| compound | symmetry | system | method | calculated band gap [eV] | experiment |
|---|---|---|---|---|---|
| Sr$_2$CuO$_3$ | Immm, #71 | +2% biaxial strain in the (010) plane | rMS-RPBEl | 0.00 | unstrained Sr2CuO3 (single-chain cuprate, Immm): band gap 1.5 eV |
| Hf$_2$SiGe | Pmn2$_1$, #31 | - | DFT-PBEsol | 0.00 | - |
| Ti$_4$ZrN$_4$ | I4/m, #87 | on the lattice of Hf4ZrN4 | HSEsol | 0.00 | - |
| CaGa2O4 | Fd-3m | - | HSE03 | 4.29 | - |
| Zr2SnPtTe8 | P3m1 | - | HSE06+D3(BJ) | 0.00 | - |
| Pb2ZnO2Br2 | C2/m | - | DD-r2SCANH | 3.83 | - |
| wurtzite CdS | - | +0.5% biaxial strain in the (11-20) plane | HLE17 | 2.19 | unstrained CdS (wurtzite, P63mc): band gap 2.42 eV (at Γ) |
| Nb$_2$CuAg$_3$ | P$\bar{6}$m2, #187 | - | DFT-HSE06 | 0.00 | - |